Simulation summary

Calculations on Ca16CuSi7O32 [P1] with r2SCAN yield a calculated E_g of 1.0 eV. Calculations on kyawthuite (BiSbO4) [C2/c] with G0W0 with spin-orbit coupling yield a calculated E_g of 4.5 eV. Calculations on CuAlGeSe4 [I-4] with DD-r2SCANH with spin-orbit coupling yield a calculated E_g of 2.0 eV. Experiment gives CuAlGeSe4 (tetragonal) a band gap of 2.25 eV. Calculations on CoAl7Si8O28 [P1] with HSE06 yield a calculated E_g of 3.6 eV. Calculations on CaY2Te4 (calcium yttrium telluride) [#10] with r2SCAN+rVV10 yield a calculated E_g of 0.9 eV. With HSE06, we obtain for Ra7Co6O19 (radium cobalt oxide) [#12] a calculated E_g of 2.0 eV. With HSE06, we obtain for InAsTe3 [Cmc21] a calculated E_g of 0.6 eV. Calculations on Ba3Er2O5Cl2 [#139] with r2SCAN (remark: 4f levels left out) yield a calculated E_g of 4.2 eV. Calculations on the Zr-Fe-Al compound Zr6FeAl2 [#189] with r2SCAN+rVV10 yield a calculated E_g of 0.0 eV. Calculations on NbRhP [Pnma] with r2SCAN yield a calculated E_g of 0.0 eV. In experiments on NbRhP (Pnma), the band gap is 0 eV (C37 (Co2Si type), a metal, no gap). Calculations on lithium magnesium germanate [#31] with HSE06 yield a calculated E_g of 5.9 eV. In the lab, Li2MgGeO4 (Pmn21) shows a band gap of 5.47 eV (orthorhombic Pmn2_1, powder, 300 K, diffuse reflectance spectroscopy). With HSE06, we obtain for Y2GeS [#141] a calculated E_g of 0.0 eV. With r2SCAN, we obtain for ZrWSi (zirconium tungsten silicide) [#62] a calculated E_g of 0.0 eV. With HSE06+D3, we obtain for ordered InSb0.5P0.5 [#122] a calculated E_g of 1.0 eV. Calculations on Zr3TaSi2 (zirconium tantalum silicide) [#42] with r2SCAN+rVV10 yield a calculated E_g of 0.0 eV. Calculations on MnIn17Mo3O36 (manganese indium molybdenum oxide) [#1] with HSE06 yield a calculated E_g of 3.0 eV. With HSE06, we obtain for PbSi53 (lead silicide) [#216] a calculated E_g of 1.0 eV. With HSEsol, we obtain for Cd3Zn8BeTe12 (cadmium zinc beryllium telluride) [#1] a calculated E_g of 2.1 eV. With r2SCAN, we obtain for In17WMo3O36 (indium tungsten molybdenum oxide) [#1] a calculated E_g of 0.3 eV. With HSE06, we obtain for LaBO3 [Pnma] a calculated E_g of 6.7 eV. With G0W0 with spin-orbit coupling, we obtain for Ca2BiO2(AsO4) [Cmc21] a calculated E_g of 5.0 eV. With r2SCAN, we obtain for Pd4ZnSi (palladium zinc silicide) [#26] a calculated E_g of 0.0 eV. Calculations on Be8Sn7CAs12P4 [#1] with r2SCANh yield a calculated E_g of 1.1 eV. Calculations on Ag8Ga7RhO16 (silver gallium rhodium oxide) [#166] with HSE06 yield a calculated E_g of 1.8 eV.